DFT results

NiTiO3 in R3c, +1% biaxial strain in the (0001) plane
functional: r2SCAN
largest local magnetic moment (spin contribution): 1.607 μB
E_strain: 1.944 meV/atom
average in-plane stress (tensile positive): 3.380 GPa
experiment: unstrained NiTiO3 (R-3): ordered moment 2.3 μB (for Ni, neutron diffraction)

defect chalcopyrite manganese thiogallate, spins antiparallel between neighbouring (101) planes
functional: HSE06
largest local magnetic moment (spin contribution): 4.392 μB

chromium thiophosphate (CrPS4) in C2/m
functional: LDA
largest local magnetic moment (spin contribution): 2.769 μB
experiment: ordered moment 2.8 μB (for Cr, 3 K, neutron powder diffraction)

Li2MgFeF7 in Ima2
functional: r2SCAN
largest local magnetic moment (spin contribution): 4.310 μB